Calculated properties

Crystal, Space group, Case, Functional, Remark, Result, lab value
ordered K0.5Li0.5Te, P63/mmc, 1.5 GPa, PBE+D4, -, V/N 31 Å^3/atom, -
germanium(II) telluride, F-43m, -, PBEsol, -, energy relative to the rock-salt phase 339.7 meV per atom, -
Ta2NaKS6, P4/mmm, -, r2SCAN, -, min. optical phonon freq. at Γ (imag. as negative) -73.76 cm⁻¹, -
NbTi5N6, C2/m, -, PBEsol, -, density of states within about 0.4 eV of the Fermi energy 0.414 states/eV per atom, -
Bi2Y, Cmcm, -, PET-OMat-S (machine-learned potential), -, V/N 30 Å^3/atom, -
Mg2AgAu, Fm-3m, -, PBEsol+D3(BJ), -, density of states within about 0.2 eV of the Fermi energy 0.275 states/eV per atom; mean Fermi speed 12.71 10⁵ m/s, -
ordered HgS0.8Se0.2, R3m, -, vdW-DF-cx, -, formation enthalpy -0.4 eV atom⁻¹, -
Mg7La, P4/mmm, +1% biaxial strain in the (001) plane, SevenNet-l3i5 (machine-learned potential), -, V/N 25 Å^3/atom, -
ordered MgS0.5Se0.5, P-4m2, -, PBE, -, Voigt–Reuss–Hill shear modulus 17.97 GPa; E_VRH 48.17 GPa; stiffness matrix element C11 80.49 GPa; stiffness matrix element C12 27.18 GPa; stiffness matrix element C13 43.62 GPa, -
CaPb2PSb, P3m1, -, PBE, -, formation enthalpy -0.4 eV atom⁻¹, -
diarsenic triselenide, C2/m, -, PBE+D3(BJ), -, V/N 23 Å^3/atom, volume = 23.13 Å³/atom (diffraction)
PtZnRb2Cl6, P-3m1, -, rSCAN, doubtful: it includes the strain energy of another functional's geometry, formation enthalpy -1.3 eV atom⁻¹, -